Computed values

Task: estimate the MACE-MPA-0+D3(BJ) (machine-learned potential) result for monoclinic Hf$_2$TiS$_4$Se$_2$ (Cm) (+0.5% biaxial strain in the (001) plane).
Answer: average volume per atom 21.6 Å³ per atom

Task: estimate the GLLB-SC result for a 2D slab of InI$_3$.
Answer: theoretical E$_g$ 3.32 eV

Task: estimate the r2SCAN+D3(BJ) result for cubic SbS (F$\bar{4}$3m).
Answer: average volume per atom 31.3 Å³ per atom

Task: estimate the HSE06 hybrid DFT result for tetragonal Mn$_4$HgO$_5$ (I4/m).
Answer: net magnetic moment μ 1.95 μB/atom

Task: estimate the DFT (PBEsol) result for orthorhombic Ag$_3$PS$_4$ (Pmn2$_1$) (-3.6% uniaxial strain along [010]).
Answer: theoretical E$_g$ 1.00 eV
Measurements on unstrained Ag3PS4 (Pmn21) find a band gap of 2.43 eV (powder, diffuse reflectance).

Q: What does GLLB-SC give for Rb2TeCl4Br2 (I4/mmm) (+1.6% uniaxial strain along [110], other dimensions held)?
A: The hole eff. mass (directional harmonic avg.) is 1.582 mₑ.

Q: What does DFT (PBEsol) give for monoclinic Pt$_4$CoNiCu$_8$ (P2/m)?
A: The DOS near E$_F$ (about ±0.4 eV) is 0.621 states/eV per atom, the spin polarization near the Fermi level is -35.16 % and the maximum site-projected spin moment is 1.656 μ_B.

Task: estimate the OFR2 result for trigonal BaTiRuO$_6$ (P$\bar{3}$1m) (at 1.5 GPa).
Answer: DOS near E$_F$ (about ±0.4 eV) 0.772 states/eV per atom

Q: What does DFT-LDA give for tetragonal RbIF (I4/mmm)?
A: The ΔH$_f$ is -2.07 eV atom⁻¹.

Task: estimate the BEEF-vdW result for trigonal BaRhBiO$_6$ (P312).
Answer: net magnetic moment μ 0.22 μB/atom

Task: estimate the r2SCAN+rVV10 result for orthorhombic CaSc$_2$O$_4$ (Pnma) (+4.5% uniaxial strain along [010]).
Answer: theoretical E$_g$ 3.98 eV

Q: What does MACE-MPA-0 (machine-learned potential) give for rhombohedral LiAl$_2$TaO$_6$ (R$\bar{3}$)?
A: The average volume per atom is 10.6 Å³ per atom.

Q: What does r2SCAN+D3(BJ) give for monoclinic C$_2$H$_3$AuClN (P2$_1$/m) (at 0.5 GPa)?
A: The theoretical E$_g$ is 3.57 eV.

Task: estimate the DFT (PBEsol) result for V2Pt3 (Immm) (at 4.5 GPa).
Answer: average volume per atom 13.8 Å³ per atom

Q: What does r2SCAN meta-GGA give for tetragonal SrAu$_2$Zn$_2$ (P4/nmm)?
A: The elastic stiffness constant C$_{11}$ is 101.3 GPa, the elastic stiffness constant C$_{12}$ is 48.86 GPa, the elastic stiffness constant C$_{13}$ is 71.98 GPa, the elastic stiffness constant C$_{33}$ is 84.05 GPa and the elastic stiffness constant C$_{44}$ is 20.87 GPa.

Task: estimate the HSE06+D3 result for monoclinic ordered In$_{0.5}$Ga$_{0.5}$Cl$_3$ (C2).
Answer: theoretical density 3.202 g/cm³, mean nearest-neighbour (NN) spacing 2.393 Å, unit-cell edge length a 6.265 Å, lattice parameter b 10.85 Å, c lattice constant 6.398 Å and lattice parameter β (conventional cell) 108.6 °